crystal & space group & functional & average volume per atom [Å³ per atom] & measured \\
\hline
B2 LuIr & Pm-3m & r²SCAN+D4 & 18.4 & volume = 18.50 Å³/atom (diffraction) \\
Tl$_{2}$TeBr$_{6}$ & P4/mnc, no. 128 & PBE & 36.2 & volume = 33.10 Å³/atom (diffraction) \\